Compound, Space group, Case, Theory, Remark, Result, lab value
hexagonal CaAuP, P6_3/mmc, -, LDA, -, volume 19.6 Å³/atom, volume 20.47 Å³/atom (diffraction)
VMo2, I4/mmm, -, r2SCAN+SOC, -, volume 14.8 Å³/atom, -
orthorhombic FeB, Cmcm, -1.2% equibiaxial strain in (001), mBEEF, -, net magnetic moment 0.89 μB/atom, "unstrained FeB (FeB type, Pnma): saturation moment per atom 0.56 μB (bulk magnetic measurements)"
body-centered cubic TeF6, -, -, HSE06+D3, doubtful: two programs disagree under rev-vdW-DF2, calculated band gap 7.41 eV, -
tetragonal AuCuAl2Se4, I-4, sheared by +3.38% between the [100] and [001] axes, rev-vdW-DF2, -, energy relative to the unstrained cell 1.424 meV/atom; shear stress 0.750 GPa, -
Ni2CuMg3, P-3m1, -, LDA, -, volume 13.6 Å³/atom, -
rhombohedral ZnGaAsS, R3m, -, RPA@r2SCAN, -, formation energy -0.73 eV/atom, -
tetragonal rutile SnO2, -, +3.6% equibiaxial strain in (110), rigid-ion Morse (force field), -, volume 12.7 Å³/atom, unstrained SnO2 (P42/mnm): volume 11.92 Å³/atom (diffraction)
monoclinic CdCuVO4, Cm, -, mTASK, -, net magnetic moment 0.20 μB/atom, -
orthorhombic La2GaAl2Sn, Amm2, -, r2SCAN, -, volume 25.8 Å³/atom, -
orthorhombic SiC, Cmmm, at a pressure of 6 GPa, GFN1-xTB (tight binding), -, calculated band gap 0.00 eV, "SiC (6H, P63mc) at ambient pressure: band gap 2.9 eV (300 K, indirect)"
orthorhombic Sc2Nb2SnGe, Imma, -, HSE06, -, formation energy -0.61 eV/atom, -
trigonal CsKLiInCl6, P3m1, -, r2SCAN, -, formation energy -1.93 eV/atom, -
cubic Cd4SiGeO8, F-43m, lattice parameters set to Zn4SiGeO8 values, DD-r2SCANH, -, calculated smallest direct gap 5.201 eV, -
CaO, -, -2% equibiaxial strain in (111), DD-RSH-CAM, -, calculated band gap 6.93 eV, "unstrained CaO (Fm-3m): band gap 6.9 eV (direct, from optical data)"
monoclinic Bi4SeS3Te2, Pm, -, HSE06+D3(BJ), -, calculated band gap 1.45 eV, -
monoclinic Ga2SSe2, Cm, -, SevenNet-0 (machine-learned potential), without LO-TO splitting, highest zone-center phonon frequency 279 cm-1, -
orthorhombic BaMgF4, Cmc2_1, -, PBEsol, without LO-TO splitting, highest zone-center phonon frequency 494 cm-1, -
cubic TaRe, Pm-3m, lattice parameters set to TaMn values, PBEsol, -, density of states within about 0.2 eV of the Fermi level 0.223 states/eV per atom; mean Fermi velocity 9.948 10⁵ m/s, -
trigonal Ga5AlP4As2, P3m1, -1% uniaxial strain parallel to [11-20], GFN1-xTB (tight binding), -, lowest optical phonon at the zone centre (negative if imaginary) 33.15 cm⁻¹, -
cubic Zr3Te, Pm-3n, lattice parameters set to Ti3Te values, PBEsol, -, density of states within about 0.2 eV of the Fermi level 1.157 states/eV per atom, -
tetragonal Pd2Ag2Al, I4/mmm, -, r2SCAN, -, phonon-limited resistivity at 300 K 3.8 μΩ cm, -
BaHg2, Imma, on the lattice of BaIn2, LDA, doubtful, density of states within about 0.2 eV of the Fermi level 0.591 states/eV per atom, -
tetragonal AlBAs2, P-4m2, -, rMGGAC, -, calculated smallest direct gap 1.446 eV, -
orthorhombic ScSn2NbO6, Amm2, -, GW (G0W0@PBE), -, calculated band gap 3.72 eV, -
tetragonal IrPtRu2Ni4Si4, I4mm, -, r2SCAN, "doubtful: the cells may be in different spin or electronic states, so their differences needn't come from the stated change", density of states within about 0.4 eV of the Fermi level 0.624 states/eV per atom; highest zone-centre vibration of the computed cell 435.5 cm⁻¹, -
rhombohedral ScGaZnO4, R3m, +0.75% equibiaxial strain in (0001), rVV10, -, "energy relative to the unstrained cell 0.960 meV/atom; mean in-plane stress, positive in tension 2.038 GPa", -
monoclinic LaO2, C2/m, -, CAM-B3LYP, -, calculated band gap 8.83 eV, -
Al3P2As, P3m1, +1.5% biaxial strain in the (0001) plane, PET-OMat-S (machine-learned potential), -, "energy relative to the unstrained cell 5.098 meV/atom; mean in-plane stress, positive in tension 2.450 GPa", -
cubic Rb4H3Cl, Pm-3m, -, r2SCAN, -, density 2.543 g/cm³; mean distance to the nearest neighbour 3.143 Å; lattice constant a 6.285 Å; mean distance from Cl to its 6 nearest neighbours 3.143 Å; mean distance from H to its 6 nearest neighbours 3.143 Å, -
orthorhombic CsCuSe, Cmcm, +1.2% uniaxial strain parallel to [100], optPBE-vdW, -, volume 37.6 Å³/atom, -
trigonal InAl2PBi2, P3m1, -, PBEsol, -, formation energy 0.05 eV/atom, -